Simulation summary

| crystal | space group | case | functional | remark | result | measured |
|---|---|---|---|---|---|---|
| SnPbCl2I2 | P-1 | - | HLE17 | - | calculated Eg 3.11 eV | - |
| Rb₂ZnBr₄ | I4/mmm | - | GW (G0W0@HSE06) | - | calculated min. direct gap 5.344 eV | - |
| Sr2MgO2ClBr | I4mm | - | MACE-MPA-0 (machine-learned potential) | - | shear modulus (VRH average) 30.03 GPa; aggregate Young's modulus Y (VRH) 72.46 GPa; c11 118.9 GPa; c12 51.07 GPa; c13 18.58 GPa; c33 35.85 GPa | - |
| ordered Si₂.₅Ge₀.₅C₂ | I4̄ | - | r2SCAN meta-GGA | - | unit-cell parameter a 7.237 Å; c 4.598 Å; theoretical density 3.601 g/cc; ⟨dNN⟩ 1.950 Å | - |
| ordered Hg₀.₅Zn₀.₅S₀.₅Se₀.₅ | R3m | -0.5% biaxial strain in the (0001) plane | r2SCANh | - | calculated Eg 0.66 eV | - |
| Li2AgCl3 | Immm | - | BEEF-vdW | - | harmonic average of the effective mass of holes over crystal directions 1.806 m_e | - |
| BaRhAu2 | R-3m | - | DFT (PBEsol) | - | c13 20.37 GPa; c33 100.8 GPa; c44 10.15 GPa; direction-averaged ωp 3.999 eV; ab-plane unscreened plasma frequency 4.647 eV; c-axis Drude plasma frequency 2.188 eV | - |
| γ-InSe | R3m | +1.5% uniaxial strain along [1-100] | rev-vdW-DF2 | - | volume per atom 30.1 Å^3/atom | - |
| W₃Mo₂Ru | P4/mmm | - | MS0 | - | density of states within about 0.2 eV of the Fermi energy 0.857 states/eV per atom | - |
| LaIrGa₃ | I4mm | - | SOGGA | - | density of states within about 0.2 eV of the Fermi energy 0.558 states/eV per atom | - |
| full-Heusler FeCo₂Ga | - | - | r2SCAN+SOC | - | magnetic moment 1.29 μB per atom | saturation moment per atom = 1.292 μB |
| MnCo₂In | Fm3̄m | - | r2SCAN meta-GGA | doubtful: the cells may be in different spin or electronic states, so their differences needn't come from the stated change; without LO-TO splitting | maximum zone-center phonon frequency (no LO-TO splitting) 247 cm-1 | - |
| Na₂BeGeSe₃S | P1 | -1.5% biaxial strain in the (001) plane | HLE17 | - | calculated min. direct gap 2.741 eV | - |
| Cs₄BeAs₂ | R3̄m | - | DD-RSH-CAM | - | calculated Eg 2.09 eV | - |
| KAgBr₂ | P4/nmm | - | DFT (PBEsol) | - | mean electronic dielectric constant ε∞ 3.639; n_avg (long-wavelength limit, mean over directions) 1.908; double refraction (ne − no) -0.091 | - |
| ordered Sn₀.₂₅Si₀.₂₅Ge₀.₅ | P3m1 | +3% biaxial strain in the (0001) plane, other dimensions held | r2SCAN meta-GGA | - | strain energy 20.94 meV/atom; average in-plane stress (σxx + σyy)/2 (tensile > 0) 4.344 GPa | - |
| RbGaCl₃ | C2/m | - | r2SCAN meta-GGA | - | volume per atom 32.4 Å^3/atom | - |
| Fr₂CuAgTiS₄ | C222 | - | PET-MAD-S 1.6+D3(BJ) (machine-learned potential) | - | lowest Γ-point phonon frequency excluding acoustic modes (imaginary reported as negative) 23.76 cm-1 | - |
| Sr₆Te₄SSe | C2/m | - | DFT (PBEsol) | - | volume per atom 33.4 Å^3/atom | - |
| SiGeO4 | C2221 | - | DFT-LDA | - | volume per atom 13.5 Å^3/atom | - |
| NiVF6 | R-3 | - | SevenNet-l3i5 (machine-learned potential) | not the ground state; without LO-TO splitting | maximum zone-center phonon frequency (no LO-TO splitting) 632 cm-1 | - |
| In₄Bi | P3̄m1 | +0.8% uniaxial strain along [1-100] | DFT (PBEsol) | - | volume per atom 27.0 Å^3/atom | - |
| ZrSn₂S₃Se₃ | P3m1 | on the lattice of ZrPt2S3Se3 | M06-SX | - | calculated min. direct gap 1.865 eV | - |
| HfNbSi₂C₄ | P3m1 | -1.5% biaxial strain in the (0001) plane | HSE06 hybrid DFT | - | lowest Γ-point phonon frequency excluding acoustic modes (imaginary reported as negative) 42.14 cm-1 | - |